DFT-r2SCAN predicts that Mn2SiO4 (I-42m) has a maximum on-site magnetic moment of 4.02 μ_B, a volume magnetization μ_0M of 0.00 T and a magnetic energy difference ΔE = E_other − E_FM (lowest-energy other order) of -83 meV per magnetic atom. Measurements on Mn2SiO4 (tephroite, Pnma) find an ordered moment of 2.56 μB (single crystal, for Mn, 20 K, M1 site, antiferromagnetic component, in applied magnetic field, polarized neutron diffraction).

r²SCAN+U gives Cr2OCl2 (No. 70) a maximum on-site magnetic moment of 3.06 μ_B, a volume magnetization μ_0M of 0.00 T and a magnetic energy difference ΔE = E_other − E_FM (lowest-energy other order) of -39 meV per magnetic atom.

DFT-r2SCAN predicts that EuNaPO4 (No. 164) (remark: the magnetic order is undecided) has a maximum on-site magnetic moment of 6.69 μ_B, a volume magnetization μ_0M of 0.89 T and a magnetic energy difference ΔE = E_other − E_FM (lowest-energy other order) of 0.0 meV per magnetic atom.

DFT-r2SCAN predicts that CrAl2Se4 (No. 82) has a maximum on-site magnetic moment of 3.51 μ_B, a volume magnetization μ_0M of 0.26 T and a magnetic energy difference ΔE = E_other − E_FM (lowest-energy other order) of 0.0 meV per magnetic atom.

DFT-r2SCAN gives FeMnGe (No. 62) a maximum on-site magnetic moment of 3.37 μ_B, a volume magnetization μ_0M of 1.58 T, an absolute spin polarisation at the Fermi level of 8 % and a magnetic energy difference ΔE = E_other − E_FM (lowest-energy other order) of 100 meV per magnetic atom.

DFT-r2SCAN predicts that Al8Fe9Y2 (No. 166) has a maximum on-site magnetic moment of 2.41 μ_B, a volume magnetization μ_0M of 0.76 T, an absolute spin polarisation at the Fermi level of 6 % and a magnetic energy difference ΔE = E_other − E_FM (lowest-energy other order) of 12 meV per magnetic atom.

DFT-PBE predicts that Li2MnOTe (P4/mmm) has a maximum on-site magnetic moment of 3.60 μ_B, a volume magnetization μ_0M of 0.00 T and a magnetic energy difference ΔE = E_other − E_FM (lowest-energy other order) of -176 meV per magnetic atom.

r²SCAN+U gives Mn2TiRuO6 (P-1) (remark: the magnetic order is undecided) a maximum on-site magnetic moment of 4.07 μ_B, a volume magnetization μ_0M of 0.86 T, an absolute spin polarisation at the Fermi level of 100 % and a magnetic energy difference ΔE = E_other − E_FM (lowest-energy other order) of 3.8 meV per magnetic atom.

r²SCAN+U+rVV10 gives ZrMnBr6 (No. 148) a maximum on-site magnetic moment of 4.55 μ_B, a volume magnetization μ_0M of 0.00 T and a magnetic energy difference ΔE = E_other − E_FM (lowest-energy other order) of -2 meV per magnetic atom.

r²SCAN+U predicts that CoMoO5P (No. 74) has a maximum on-site magnetic moment of 2.61 μ_B, a volume magnetization μ_0M of 0.00 T and a magnetic energy difference ΔE = E_other − E_FM (lowest-energy other order) of -148 meV per magnetic atom.

r²SCAN+rVV10 predicts that Gd2RuC2Br (Amm2) has a maximum on-site magnetic moment of 7.03 μ_B, a volume magnetization μ_0M of 1.50 T, an absolute spin polarisation at the Fermi level of 0.0 % and a magnetic energy difference ΔE = E_other − E_FM (lowest-energy other order) of 5 meV per magnetic atom.

r²SCAN+rVV10 gives FeCuI4 (No. 23) a maximum on-site magnetic moment of 3.62 μ_B, a volume magnetization μ_0M of 0.00 T and a magnetic energy difference ΔE = E_other − E_FM (lowest-energy other order) of -19 meV per magnetic atom.

DFT-r2SCAN predicts that Nb3TiS6 (No. 182) has a maximum on-site magnetic moment of 0.77 μ_B, a volume magnetization μ_0M of 0.00 T, an absolute spin polarisation at the Fermi level of 0.0 % and a magnetic energy difference ΔE = E_other − E_FM (lowest-energy other order) of -81 meV per magnetic atom.

r²SCAN+rVV10 gives TaAgCl7 (No. 12) (remark: the magnetic order is undecided) a maximum on-site magnetic moment of 0.38 μ_B, a volume magnetization μ_0M of 0.05 T and a magnetic energy difference ΔE = E_other − E_FM (lowest-energy other order) of 0.0 meV per magnetic atom.

DFT-PBE predicts that Fe3Ge (Pm-3n) has a maximum on-site magnetic moment of 2.39 μ_B, a volume magnetization μ_0M of 1.69 T, an absolute spin polarisation at the Fermi level of 29 % and a magnetic energy difference ΔE = E_other − E_FM (lowest-energy other order) of 143 meV per magnetic atom. Measurements on Fe3Ge (Pm-3m) find an ordered moment of 2.2 μB (for Fe, by magnetisation measurements). Measurements on Fe3Ge (hexagonal D0_19 (ε), P63/mmc) find a saturation moment per atom of 1.65 μB (0 K).

DFT-r2SCAN predicts that Ni3H (No. 182) has a maximum on-site magnetic moment of 0.59 μ_B, a volume magnetization μ_0M of 0.57 T, an absolute spin polarisation at the Fermi level of 73 % and a magnetic energy difference ΔE = E_other − E_FM (lowest-energy other order) of 12 meV per magnetic atom.